## Al3Ca2Mg (R-3m)
DFT (r2SCAN) results
basal-plane ρe-ph at 300 K: 11.14 micro-ohm cm
phonon resistivity ρph parallel to c at T = 300 K: 17.23 micro-ohm cm
λ: 0.382
electron MFP at 300 K: 9.652 nm

## GeLaRu (P4/nmm)
DFT (r2SCAN) results
basal-plane ρe-ph at 300 K: 81.99 micro-ohm cm
phonon resistivity ρph parallel to c at T = 300 K: 57.11 micro-ohm cm
λ: 0.602
electron MFP at 300 K: 2.325 nm

## Ti3C2Ge (P63/mmc)
DFT (r2SCAN) results
basal-plane ρe-ph at 300 K: 15.31 micro-ohm cm
phonon resistivity ρph parallel to c at T = 300 K: 21.38 micro-ohm cm
λ: 0.277
electron MFP at 300 K: 9.878 nm
experiment: resistivity = 28 μΩ cm (312 MAX phase, 300 K)

## GaGeIr2Sr2 (P4mm)
DFT (r2SCAN) results
basal-plane ρe-ph at 300 K: 43.08 micro-ohm cm
phonon resistivity ρph parallel to c at T = 300 K: 35.36 micro-ohm cm
λ: 0.306
electron MFP at 300 K: 5.901 nm

## ZrNbSiC (P63mc), on the lattice of ZrNbAlC
DFT (r2SCAN) results
basal-plane ρe-ph at 300 K: 24.96 micro-ohm cm
phonon resistivity ρph parallel to c at T = 300 K: 67.64 micro-ohm cm
λ: 0.646
electron MFP at 300 K: 4.552 nm

## AlNTi2 (P63/mmc)
DFT-PBEsol results
basal-plane ρe-ph at 300 K: 16.43 micro-ohm cm
phonon resistivity ρph parallel to c at T = 300 K: 22.33 micro-ohm cm
λ: 0.266
electron MFP at 300 K: 8.580 nm
experiment: resistivity = 35.002 μΩ cm (MAX phase, polycrystal, conductivity of a pellet), resistivity = 39 μΩ cm (295 K)

## Al5Ni4Ti (P4/mmm)
DFT (r2SCAN) results
basal-plane ρe-ph at 300 K: 11.54 micro-ohm cm
phonon resistivity ρph parallel to c at T = 300 K: 17.07 micro-ohm cm
λ: 0.275
electron MFP at 300 K: 10.33 nm

## Ge2IrLaPd (I-4m2), fixed LaCoIrGe2 cell
DFT (r2SCAN) results
basal-plane ρe-ph at 300 K: 59.56 micro-ohm cm
phonon resistivity ρph parallel to c at T = 300 K: 43.80 micro-ohm cm
λ: 0.624
electron MFP at 300 K: 3.779 nm

## ScNi2P2 (P-3m1)
DFT (r2SCAN) results
basal-plane ρe-ph at 300 K: 28.36 micro-ohm cm
phonon resistivity ρph parallel to c at T = 300 K: 35.99 micro-ohm cm
λ: 0.601
electron MFP at 300 K: 4.145 nm

## AgAlSc (P-6m2)
DFT-PBEsol results
remark: doubtful
basal-plane ρe-ph at 300 K: 34.41 micro-ohm cm
phonon resistivity ρph parallel to c at T = 300 K: 28.04 micro-ohm cm
λ: 0.857

## MgTi (P-6m2)
DFT (r2SCAN) results
remark: doubtful
basal-plane ρe-ph at 300 K: 28.91 micro-ohm cm
phonon resistivity ρph parallel to c at T = 300 K: 798.6 micro-ohm cm
λ: 0.573
electron MFP at 300 K: 8.175 nm

## V2CAl (R-3m), on the lattice of V2CSn
DFT-PBEsol results
basal-plane ρe-ph at 300 K: 51.84 micro-ohm cm
phonon resistivity ρph parallel to c at T = 300 K: 48.54 micro-ohm cm
λ: 0.719
electron MFP at 300 K: 2.498 nm
experiment: unstrained V2CAl (P63/mmc): resistivity = 25 μΩ cm (300 K)

## AgGe3Sr (I4mm)
DFT (r2SCAN) results
basal-plane ρe-ph at 300 K: 21.54 micro-ohm cm
phonon resistivity ρph parallel to c at T = 300 K: 175.3 micro-ohm cm
λ: 0.690
electron MFP at 300 K: 6.817 nm

## PdNiGe (P4/nmm), -0.5% uniaxial strain along [001]
DFT (r2SCAN) results
basal-plane ρe-ph at 300 K: 11.16 micro-ohm cm
phonon resistivity ρph parallel to c at T = 300 K: 12.10 micro-ohm cm
λ: 0.120
electron MFP at 300 K: 25.17 nm

## MoV (P4/nmm)
DFT (r2SCAN) results
basal-plane ρe-ph at 300 K: 6.852 micro-ohm cm
phonon resistivity ρph parallel to c at T = 300 K: 7.440 micro-ohm cm
λ: 0.336
electron MFP at 300 K: 9.772 nm

## LaHfP2 (R-3m)
DFT (r2SCAN) results
basal-plane ρe-ph at 300 K: 18.53 micro-ohm cm
phonon resistivity ρph parallel to c at T = 300 K: 19.72 micro-ohm cm
λ: 0.321
electron MFP at 300 K: 8.765 nm

## CaNiN (P42/mmc)
DFT (r2SCAN) results
basal-plane ρe-ph at 300 K: 2.725 micro-ohm cm
phonon resistivity ρph parallel to c at T = 300 K: 118.3 micro-ohm cm
λ: 0.069
electron MFP at 300 K: 34.36 nm

## CuPt3 (P4/mmm)
DFT (r2SCAN) results
basal-plane ρe-ph at 300 K: 11.55 micro-ohm cm
phonon resistivity ρph parallel to c at T = 300 K: 14.22 micro-ohm cm
λ: 0.504
electron MFP at 300 K: 5.816 nm

## CaCuGeSi2 (I4mm), fixed CaPtGeSi2 cell
DFT (r2SCAN) results
basal-plane ρe-ph at 300 K: 18.56 micro-ohm cm
phonon resistivity ρph parallel to c at T = 300 K: 82.92 micro-ohm cm
λ: 0.617
electron MFP at 300 K: 8.272 nm

## GeLaNPd (P4/nmm)
DFT (r2SCAN) results
basal-plane ρe-ph at 300 K: 41.19 micro-ohm cm
phonon resistivity ρph parallel to c at T = 300 K: 48.99 micro-ohm cm
λ: 0.489
electron MFP at 300 K: 4.433 nm

## AgY2 (P4/mmm), fixed MgY2 cell
DFT-PBEsol results
basal-plane ρe-ph at 300 K: 37.78 micro-ohm cm
phonon resistivity ρph parallel to c at T = 300 K: 127.8 micro-ohm cm
λ: 0.432
electron MFP at 300 K: 3.332 nm

## CuSnZr (P63mc)
DFT (r2SCAN) results
basal-plane ρe-ph at 300 K: 105.0 micro-ohm cm
phonon resistivity ρph parallel to c at T = 300 K: 21.94 micro-ohm cm
λ: 0.338
electron MFP at 300 K: 6.089 nm

## CuHfSn (P63mc), fixed CuTiSn cell
DFT-PBEsol results
basal-plane ρe-ph at 300 K: 65.84 micro-ohm cm
phonon resistivity ρph parallel to c at T = 300 K: 14.94 micro-ohm cm
λ: 0.318
electron MFP at 300 K: 8.258 nm

## Ta4SnC2As (P-6m2)
DFT (r2SCAN) results
basal-plane ρe-ph at 300 K: 21.32 micro-ohm cm
phonon resistivity ρph parallel to c at T = 300 K: 46.18 micro-ohm cm
λ: 0.536
electron MFP at 300 K: 5.623 nm